Calculated properties

rev-vdW-DF2 gives SnTiHf₂Te₅S₃ (space group Pm, no. 6) a calculated band gap Eg of 0.00 eV.
HSE06+D3 gives CdSbO₂F (space group P2₁/m, no. 11) a calculated band gap Eg of 3.09 eV.
In the lab, RbBr (NaCl structure, Fm-3m) shows a band gap of 7.2 eV. HSE06 gives RbBr (space group R3m, no. 160) a calculated band gap Eg of 5.23 eV.
rMS-RPBEl predicts that Ni₂NbSi₂ (space group I4/mmm, no. 139) has a calculated band gap Eg of 0.00 eV.
PBEsol gives ordered Sn₀.₂₅Ge₀.₇₅ (space group Cmcm, no. 63) a calculated band gap Eg of 0.00 eV.
HISS+SOC predicts that the (110) facet of ReSeTe (space group F4̄3m, no. 216) (9.0 Å film) (remark: doubtful: so small a gap may close between the k-points) has a calculated band gap Eg of 0.10 eV.
When bulk HgSe (F-43m) is measured, the band gap is 0.0 eV (zero-gap material). rVV10 predicts that a sheet of HgSe (space group Pnma) (1 layer) has a calculated band gap Eg of 0.92 eV.
HSE12s predicts that the (10-10) surface of Y6RuSb2 (space group P-62m) (7.0 Å film) has a calculated band gap Eg of 0.00 eV.
As measured, TiBaO3 (P4mm) has a band gap of 3.3 eV (n-type). HSE06 predicts that the (001) facet of TiBaO₃ (space group C2/c, no. 15) (11.9 Å film) has a calculated band gap Eg of 5.35 eV.
HSE06 gives the (100) facet of Ag₂Pt (space group P2/m, no. 10) (13.8 Å film) a calculated band gap Eg of 0.00 eV.
HSE06 predicts that a (100) film of LaZn2GaAl (about 10 Å thick ({100} on the underlying tetragonal axes), with Sn for the outermost Al) has a calculated band gap Eg of 0.00 eV.
LDA gives Sc₂MgSe (space group R3̄m, no. 166) a calculated band gap Eg of 0.00 eV.
HSE06 gives AlAuGeSe₄ (space group C2, no. 5) a calculated band gap Eg of 1.87 eV.
HSE06 gives the (10-10) surface of Zr2V3Pt (space group P63/mmc) (8.8 Å film) a calculated band gap Eg of 0.00 eV.
Experimentally, Al2GaN3 (alloy, P63mc) has a band gap of 4.87 eV (film, optical transmittance and reflectance). r2SCAN predicts that the (010) facet of Al₂GaN₃ (space group Cc, no. 9) (4.7 Å film) has a calculated band gap Eg of 1.92 eV.
LDA predicts that CoRh₂Ru (space group P4/mmm, no. 123) has a calculated band gap Eg of 0.00 eV.
r2SCAN gives the (010) facet of In₂AgNi (space group Imm2, no. 44) (8.6 Å film) a calculated band gap Eg of 0.00 eV.
HSE06 gives the (100) surface of La3IrAu (space group Cmcm) (8.3 Å film) a calculated band gap Eg of 0.00 eV.
HSE06 gives Fe5As (space group Cmmm) a calculated band gap Eg of 0.00 eV.
In experiments on bulk Pb3Ba (R-3m), the band gap is 0 eV (a metal, no gap). HSE06 gives the (0001) facet of Pb₃Ba (space group R3̄m, no. 166) (22.9 Å film) a calculated band gap Eg of 0.00 eV.
PBEsol gives the (11-20) surface of Co2AuCuSn4 (space group P-3m1) (10.1 Å film) a calculated band gap Eg of 0.00 eV.
r2SCAN+rVV10 predicts that Ni₃PtFe₃ (space group I4mm, no. 107) has a calculated band gap Eg of 0.00 eV.
WC gives the (110) facet of tetragonal NaBH₄ (space group P4₂/nmc, no. 137) (9.0 Å film) a calculated band gap Eg of 6.13 eV.
r2SCAN+rVV10+SOC gives the (110) facet of Zn₂PtTa (space group P4mm, no. 99) (6.0 Å film) a calculated band gap Eg of 0.00 eV.